Task: estimate the r²SCAN result for FrCsAgAlCl6 (space group F-43m).
Answer: ρ_calc 4.308 g cm⁻³, mean NN distance 2.655 Å, a-axis lattice constant 10.28 Å and average distance from the Al site to its 6 nearest neighbors 2.356 Å

Task: estimate the GGA-PBEsol result for LaY (space group P-6m2).
Answer: formation enthalpy 0.05 eV per atom

Q: What does optB88-vdW give for TlScSSe (space group P-6m2) (remark: doubtful)?
A: The conduction-band effective mass is 1.05 m0.

Q: What does HSE06 give for Tl2MgSiS4 (space group I-42m)?
A: The formation enthalpy is -0.85 eV per atom.

Q: What does GGA-PBEsol give for Ti2MoPd3Ge3 (space group Amm2) (remark: without LO-TO splitting)?
A: The ω_max(Γ) is 272 cm^-1.

Task: estimate the OFR2 result for CuMn (space group P4/mmm).
Answer: magnetic moment per atom 0.00 μB per atom

Q: What does r²SCAN give for SnPb3S4 (space group C2/m) (+0.75% biaxial strain in the (001) plane)?
A: The lowest ω_opt(Γ) (< 0 if imaginary) is -61.26 cm^-1.

Task: estimate the OFR2 result for Sn2TeSe6 (space group C2/m) (remark: doubtful: it includes the strain energy of another functional's geometry).
Answer: formation enthalpy -0.27 eV per atom

Task: estimate the HSE12s result for CoPdNi2N (space group P4/mmm).
Answer: maximum local spin moment 2.636 Bohr magnetons

Q: What does HSE06 give for Ni3Si (space group Fm-3m)?
A: The computed band gap is 0.00 eV.
Measurements on Ni3Si (Pm-3m) find a band gap of 0 eV (metallic, no gap).

Task: estimate the GGA-PBEsol result for SrPdCl6 (space group R-3).
Answer: lowest ω_opt(Γ) (< 0 if imaginary) 74.44 cm^-1, average ε∞ 4.976 and long-wavelength refractive index n∞ averaged over polarisation directions 2.231

Q: What does PET-MAD-S 1.6 (machine-learned potential) give for rock-salt NbC (space group Fm-3m) (+2.25% uniaxial strain along [111])?
A: The atomic volume is 11.5 Å³/atom.
In experiments on unstrained NbC (Fm-3m), the volume is 11.16 Å³/atom (diffraction).

Task: estimate the GGA-PBEsol result for MgK2GeSe3S (space group Cm).
Answer: longitudinal acoustic velocity (polycrystalline average) 3.457 km s⁻¹, polycrystalline transverse sound velocity 1.960 km s⁻¹ and elastic Debye temperature θD 220.4 K

Task: estimate the HSE06+D3(BJ) result for CaSr7P4 (space group R3m).
Answer: density of electronic states g(E) within roughly 0.4 eV on either side of the Fermi level 0.412 states/eV per atom, Hill shear modulus 9.99 GPa, aggregate Young's modulus Y (VRH) 25.65 GPa, max. Γ phonon freq. (computed cell) 275.9 cm^-1, enthalpy of mixing ΔH_mix from the R-3m end members Sr2P and Ca2P 1.417 meV atom⁻¹ and ν (Hill average) 0.284

Q: What does r²SCAN give for Zr2Hf (space group P6/mmm)?
A: The density of electronic states g(E) within roughly 0.2 eV on either side of the Fermi level is 0.707 states/eV per atom and the mean magnitude of the group velocity on the Fermi surface is 3.769 10⁵ m/s.

Task: estimate the TM result for Pt2VS5Se (space group P3m1) (remark: doubtful: it includes the strain energy of another functional's geometry).
Answer: formation enthalpy -0.53 eV per atom

Task: estimate the GGA-PBEsol result for 2H delafossite AlAgO2 (-1% biaxial strain in the (0001) plane).
Answer: computed band gap 1.56 eV
In experiments on unstrained AlAgO2 (β, cristobalite type), the band gap is 2.95 eV.

Q: What does BEEF-vdW give for CuRuWNb (space group Pmm2)?
A: The atomic volume is 15.1 Å³/atom.

Q: What does r²SCAN give for In2MgS4 (space group P-42m) (remark: without LO-TO splitting)?
A: The ω_max(Γ) is 344 cm^-1.

Q: What does GGA-PBEsol give for Ir2LaSiAs (space group I4mm)?
A: The formation enthalpy is -0.90 eV per atom.

Q: What does r²SCAN give for RhNaS2 (space group P-3m1) (-1% uniaxial strain along [11-20])?
A: The atomic volume is 17.7 Å³/atom.

Task: estimate the r²SCAN result for CuBeP (space group R-3m) (remark: without LO-TO splitting).
Answer: ω_max(Γ) 464 cm^-1

Q: What does GFN1-xTB (tight binding) give for ZnCu2I3Cl (space group Cm)?
A: The atomic volume is 30.5 Å³/atom.

Q: What does SCAN give for Rh2B3 (space group P6_3/mmc)?
A: The atomic volume is 9.7 Å³/atom.

Q: What does SCAN+rVV10 give for RhNaF6 (space group R-3) (remark: doubtful: it includes the strain energy of another functional's geometry)?
A: The formation enthalpy is -2.03 eV per atom.

Q: What does GGA-PBEsol give for GaMnInF6 (space group P312) (+1.5% biaxial strain in the (0001) plane) (remark: doubtful: two programs disagree under PBEsol)?
A: The computed band gap is 2.23 eV.

Task: estimate the r2SCAN-L result for AlTiC2 (space group P4/mmm).
Answer: formation enthalpy -0.21 eV per atom

Task: estimate the vdW-DF2 result for NiIrSr2 (space group R3m).
Answer: formation enthalpy -0.44 eV per atom

Q: What does EV93 give for Al2Zn3S5Se (space group R3) (-0.5% biaxial strain in the (0001) plane)?
A: The average ε∞ is 5.034, the long-wavelength refractive index n∞ averaged over polarisation directions is 2.244 and the Δn (ne − no) is 0.019.

Task: estimate the HSE06 result for BAlAs2 (space group Pmm2) (-3% biaxial strain in the (001) plane).
Answer: a-axis lattice constant 3.551 Å, unit cell dimension b 11.02 Å, c lattice constant 5.279 Å, ρ_calc 4.527 g cm⁻³, mean NN distance 2.173 Å and shortest center-to-vertex distance in the As coordination polyhedron 2.067 Å

Q: What does GGA-PBEsol give for WSi2C3 (space group P6_3mc)?
A: The atomic volume is 11.1 Å³/atom.

Task: estimate the r²SCAN result for InScS2 (space group R-3m).
Answer: conduction-band effective mass 0.87 m0